Computed values

Within DFT (LDA), In2AgCu (P-6m2) is found to have a cell volume per atom of 17.9 A^3/atom.

Within SevenNet-0+D3(BJ) (machine-learned potential), cubic K2TaNbO6 (Fm-3m) is found to have a cell volume per atom of 13.0 A^3/atom.

tetragonal MgGeO2 (P4mm) was studied in rev-vdW-DF2, where its cell volume per atom equals 15.3 A^3/atom.

orthorhombic VWO5 (Pmn21) was studied in DFT (PBEsol), where its cell volume per atom equals 12.5 A^3/atom.

Within DFT (PBEsol), rhombohedral TiAlO3 (R3c) is found to have a cell volume per atom of 9.5 A^3/atom.

Within DFT (r2SCAN), D022 tantalum trialuminide is found to have a cell volume per atom of 15.6 A^3/atom. In the lab, TaAl3 (I4/mmm) shows a volume of 15.75 Å³/atom (293 K, diffraction).

Within DFT (PBEsol), orthorhombic Sn2CSi5 (Cmm2) (-0.75% uniaxial strain along [010]) is found to have a cell volume per atom of 20.1 A^3/atom.

tetragonal YInN2 (P4/nmm) (-1.6% uniaxial strain along [110]) was studied in PET-MAD-S 1.6+D3(BJ) (machine-learned potential), where its cell volume per atom equals 13.4 A^3/atom.

orthorhombic Mg5Zn2S7 (Immm) was studied in DFT (PBEsol), where its cell volume per atom equals 16.9 A^3/atom.

Within PET-OMAD-S (machine-learned potential), orthorhombic IrNiGe2 (Pmn21) (+2% biaxial strain in the (001) plane) is found to have a cell volume per atom of 14.6 A^3/atom.

Within DFT (PBEsol), Zn2GeSiN4 (P21) is found to have a cell volume per atom of 10.8 A^3/atom.

Li2TaNbO6 (R3) (at 2 GPa) was studied in MACE-MPA-0+D3(BJ) (machine-learned potential), where its cell volume per atom equals 10.5 A^3/atom.

Within MACE-MPA-0 (machine-learned potential), tetragonal YSc3In3N7 (I4mm) is found to have a cell volume per atom of 12.7 A^3/atom.

hexagonal zirconium nitride (P63/mmc) was studied in DFT (PBE), where its cell volume per atom equals 12.1 A^3/atom. Measurements on ZrN (Fm-3m) find a volume of 11.99 Å³/atom (diffraction).

tetragonal Ta3WMo4N4 (P4mm) (+1.5% biaxial strain in the (001) plane) was studied in DFT (PBEsol), where its cell volume per atom equals 12.3 A^3/atom.

Within DFT (PBE), NiAs-type SnCu (P63/mmc) (+2.25% uniaxial strain along [0001]) is found to have a cell volume per atom of 19.6 A^3/atom. Experimentally, unstrained SnCu (P63/mmc) has a volume of 19.33 Å³/atom (diffraction).

orthorhombic Li4SnSiP4 (Amm2) (at 3 GPa) was studied in DFT (PBEsol), where its cell volume per atom equals 16.9 A^3/atom.

Within MACE-MPA-0 (machine-learned potential), Cu2NiSn (Pm) is found to have a cell volume per atom of 13.8 A^3/atom. In the lab, Cu2NiSn (Fm-3m) shows a volume of 13.26 Å³/atom (diffraction).

Within MACE-MPA-0 (machine-learned potential), tetragonal Cu2MnGaSe4 (I-4) is found to have a cell volume per atom of 22.8 A^3/atom.

orthorhombic TiNbVN3 (Imm2) was studied in DFT (PBEsol), where its cell volume per atom equals 9.5 A^3/atom.

Within PET-MAD-S 1.6 (machine-learned potential), rhombohedral ScYAl2O6 (R32) (at 1.5 GPa) is found to have a cell volume per atom of 9.7 A^3/atom.

Within DFT (PBE), hexagonal Na2NCl (P-6m2) is found to have a cell volume per atom of 19.6 A^3/atom.

Within DFT (r2SCAN), monoclinic W3NbGeSi7 (Cm) is found to have a cell volume per atom of 13.9 A^3/atom.

Within MACE-MPA-0 (machine-learned potential), rhombohedral ScGaAl2O6 (R3) is found to have a cell volume per atom of 9.7 A^3/atom.

Within DFT (PBEsol), tetragonal PbSnO2Se (I4mm) (at 6 GPa) is found to have a cell volume per atom of 16.2 A^3/atom.

Within GFN1-xTB (tight binding), cubic nickel monosilicide (F-43m) is found to have a cell volume per atom of 18.0 A^3/atom. In experiments on NiSi (Pnma), the volume is 12.15 Å³/atom (diffraction).

Within rev-vdW-DF2, hexagonal SnMoSe4 (P-6m2) (-1% biaxial strain in the (0001) plane) is found to have a cell volume per atom of 22.8 A^3/atom.

Within EAM (force field), purple plague (AuAl2) (+1% uniaxial strain along [111]) is found to have a cell volume per atom of 19.7 A^3/atom. In experiments on unstrained AuAl2 (Fm-3m), the volume is 18.00 Å³/atom (diffraction).

monoclinic BiSbS3 (C2) (+1% biaxial strain in the (001) plane) was studied in CHGNet 0.3.0 (machine-learned potential), where its cell volume per atom equals 26.6 A^3/atom.

monoclinic In3P2As (Cm) was studied in DFT (LDA), where its cell volume per atom equals 25.8 A^3/atom.

rhombohedral CoNi4Si10 (R-3m) (-3% uniaxial strain along [0001]) was studied in GFN1-xTB (tight binding), where its cell volume per atom equals 14.5 A^3/atom.

cubic Mo2Co (Fm-3m) was studied in MACE-MPA-0 (machine-learned potential) (remark: not the ground state), where its cell volume per atom equals 15.5 A^3/atom.